| Crystal | Symmetry | Case | measured | Functional | Remark | Result |
|---|---|---|---|---|---|---|
| 2H-S$_2$Ta | - | - | - | PBE+D3(BJ) | - | resistivity times mean free path, ρλ (along c) 74.41 10⁻¹⁶ Ω m² |
| Mg7Mn | Fm-3m | - | - | DFT (PBEsol) | not the ground state | density of states within about 0.2 eV of the Fermi level 0.684 states/eV per atom; spin polarisation near the Fermi level -38.57 %; largest spin moment on one atom 3.599 μB |
| LaNiSi | #109 | biaxial ε$_∥$ = -3%, (001) plane | - | DFT (PBEsol) | - | density of states within about 0.2 eV of the Fermi level 0.771 states/eV per atom; energy relative to the unstrained cell 17.61 meV/atom; mean in-plane stress, positive in tension -4.460 GPa |
| MgTi | #221 | - | - | DFT (PBEsol) | - | density of states within about 0.2 eV of the Fermi level 0.831 states/eV per atom; mean Fermi velocity 2.164 10⁵ m/s; energy relative to the CuPt type structure 85.71 meV/atom |
| AgAuTa$_2$ | #47 | - | - | MACE-MPA-0 (machine-learned potential) | - | shear modulus (Hill average) 56.07 GPa; Young's modulus (Hill average) 152.6 GPa; Poisson's ratio (Hill average) 0.361; longitudinal speed of sound in a polycrystal 4.024 km/s; transverse speed of sound in a polycrystal 1.877 km/s; elastic Debye temperature 242.9 K |
| AsCCsY$_2$ | #99 | - | - | WC | doubtful | electron effective mass 0.63 m_e |
| O$_8$Ti$_3$Zr | #115 | biaxial ε$_∥$ = -2.4%, (110) plane | - | rigid-ion Morse (force field) | - | volume 11.9 Å³/atom |
| Sc3BSn | Pm-3m | +2% uniaxial strain along [111] | - | DFT (PBE) | without LO-TO splitting | highest zone-center phonon 466 cm-1 |
| Li$_2$NbO$_6$Os | #146 | - | - | SevenNet-0 (machine-learned potential) | - | bulk modulus 115 GPa |
| Ag$_6$CrGeS$_8$ | #6 | (010)-plane biaxial strain: +2%, cell clamped out of plane | - | PET-OMAD-S (machine-learned potential) | - | energy relative to the unstrained cell 7.400 meV/atom; mean in-plane stress, positive in tension 2.657 GPa |
| Ga$_2$N$_3$Y | #8 | - | - | DFT (PBEsol) | - | calculated smallest direct gap 1.278 eV |
| Co$_3$Ni$_2$Pd$_2$ | #160 | - | - | rVV10 | - | magnetic moment 1.02 μB/atom |
| CdGa$_4$O$_8$Zn | #12 | - | - | SevenNet-0 (machine-learned potential) | - | volume 11.3 Å³/atom |
| NiMo | P4/mmm | - | - | PET-OMat-S (machine-learned potential) | - | volume 13.1 Å³/atom |
| MgPbSeTe | #156 | - | - | PBE0@PBE | - | calculated band gap 1.98 eV |
| LiLaO2 | P4/mmm | - | - | PBE+D3(BJ) | doubtful | static dielectric constant 74.6 |
| Ge$_3$O$_8$Si | #71 | -2.4% [100] uniaxial strain | - | DFT (PBE) | - | electron effective mass 0.29 m_e |
| CHfN$_2$Ti$_2$ | #156 | - | - | DFT (PBEsol) | - | formation energy -1.62 eV/atom |
| LaRu$_6$Si$_4$Y | #47 | biaxial ε$_∥$ = -1%, (010) plane | - | PET-OMat-S (machine-learned potential) | - | energy relative to the unstrained cell 2.698 meV/atom; mean in-plane stress, positive in tension -2.794 GPa |
| WReS4 | Cm | -1.5% biaxial strain in the (100) plane | - | PBE+D3(BJ) | - | density of states within about 0.2 eV of the Fermi level 0.405 states/eV per atom; energy relative to the unstrained cell 5.154 meV/atom; mean in-plane stress, positive in tension -3.160 GPa |
| GeO$_6$Si$_2$ | #21 | -0.5% [100] uniaxial strain | - | r2SCAN meta-GGA | - | electron effective mass 0.53 m_e |
| TiVMn2B2 | Fmm2 | +4.5% shear strain between [010] and [100] | - | DFT (PBEsol) | - | mean distance to the nearest neighbour 2.172 Å; shortest distance from V to its first shell of neighbours 2.194 Å; longest distance from V to its first shell of neighbours 2.841 Å |
| 14H-CSi | - | biaxial ε$_∥$ = -1.5%, (10$\bar{1}$0) plane | - | EDIP (force field) | - | energy relative to the unstrained cell 7.290 meV/atom; mean in-plane stress, positive in tension -7.630 GPa |
| BiScAl2O6 | I-42m | at 8 GPa | - | DFT (PBE) | - | volume 10.0 Å³/atom |
| AgAs$_2$Ga$_2$ | #65 | - | - | DFT-LDA | - | formation energy 0.12 eV/atom |
| FeO | Fm-3m | started as rocksalt | ordered moment = 4.03 μB (for Fe, for the composition Fe₀.₉₉O, at 8 K, by neutron diffraction, on a powder) | DFT (PBEsol) | - | density of states within about 0.2 eV of the Fermi level 0.645 states/eV per atom; spin polarisation near the Fermi level -98.72 %; largest spin moment on one atom 3.537 μB |
| HfN$_2$Sc | #129 | - | - | r2SCAN meta-GGA | - | formation energy -2.10 eV/atom |
| Cu$_3$S$_4$Sb | #217 | - | Cu3S4Sb (I-42m): formation enthalpy = -248 kJ/mol (powder, 298 K, EMF) | LAK | - | formation energy 0.14 eV/atom |
| GaInO$_6$Y$_2$ | #146 | P = 4 GPa | - | LAK | - | electron effective mass 0.37 m_e |
| w-InN | - | (0001)-plane biaxial strain: +1.5%, cell clamped out of plane | - | DFT (PBEsol) | - | mean distance to the nearest neighbour 2.176 Å; shortest distance from N to its first shell of neighbours 2.176 Å; longest distance from N to its first shell of neighbours 2.179 Å |
| NbReS$_6$W | - | isolated sheet, uniaxially strained in-plane by -1%, normal to a shortest lattice vector | - | DFT (PBE) | - | transverse strain in the plane 0.261 % |
| AlBN$_2$ | #25 | P = 4.5 GPa | - | GLLB-SC | - | electron effective mass 0.47 m_e |